DFT results

1. WN, (11-20) film, about 7 Å thick, with Ta for the outermost W: GGA-PBE vacuum work function 4.42 eV
2. chalcopyrite CuInS2 [I-42d], (110) facet, 9.9 Å thick layer: r2SCAN meta-GGA valence band maximum below the vacuum level 5.24 eV [measured: CuInS2 (I-42d): ionisation energy 5.05 eV]
3. InTe [I4/mcm]: GGA-PBEsol volume per atom 30.2 Å^3/atom [measured: InTe (Fm-3m): volume 29.22 Å³/atom (diffraction)]
4. ε-TaN [P-62m], (10-11) facet, 9.7 Å thick layer: SevenNet-0 (machine-learned potential) γ_surf 1.55 J/m2
5. rhombohedral LiFe6Si4 [R-3m]: PET-OMat-S (machine-learned potential) second-order elastic constant C44 56.01 GPa, maximum phonon frequency at Γ (simulation cell) 495.4 1/cm
6. orthorhombic GaAl2P2As [Imm2]: HSE06@PBE theoretical minimum direct band gap 2.398 eV
7. orthorhombic Pt3CuAl8 [Cmmm], Sn_Al defect (next to 4 Pt), substituted fraction x = 1/16: GGA-PBEsol (remark: doubtful) ΔE_sub 0.78 eV
8. rhombohedral MgCdSn2O6 [R3], neutral Mg_Cd defect, 40-atom supercell, elemental reference states: MACE-MPA-0 (machine-learned potential) defect formation energy -3.05 eV
9. tetragonal TiVO4 [I-4m2], (100) facet, 7.5 Å thick layer: GGA-PBE vacuum work function 4.66 eV
10. SrC2-I, Ba_Sr defect, substituted fraction x = 1/8: r2SCAN meta-GGA cell length a 4.139 Å, unit cell dimension c 6.863 Å, average bond length at the dopant site (10 nearest neighbors) 3.016 Å, volume change per atom 2.728 %
11. tetragonal LaNiBN [P4/nmm], (001) facet, 22.4 Å thick layer: GGA-PBEsol γ_surf 1.00 J/m2
12. monoclinic WCrSi4 [C2/m], (100) facet, 11.5 Å thick layer: r2SCAN meta-GGA (remark: doubtful) vacuum work function 4.44 eV
13. MgCdZn6O8 [Imm2]: GGA-PBEsol theoretical band-gap energy 0.98 eV
14. Y2O3 [R-3c], neutral O vacancy, 30-atom cell: r2SCAN meta-GGA theoretical widest DOS gap near the Fermi level EF 3.045 eV, theoretical E_LUMO − E_HOMO 1.560 eV [measured: undoped Y2O3 (cubic, Ia-3): band gap 5.6 eV]
15. fcc Fe: GGA-PBE (remark: not the ground state) magnetization M 1.02 Bohr magnetons per atom [measured: Fe (fcc, Fm-3m): saturation moment per atom 2.5 μB (film, metastable fcc, epitaxial, high-spin, lattice constant 3.65 A)]
16. tetragonal LaC2: r2SCAN meta-GGA N(E) within ~0.2 eV of EF 0.321 states/eV per atom, mean magnitude of the group velocity on the Fermi surface 7.559 10⁵ m/s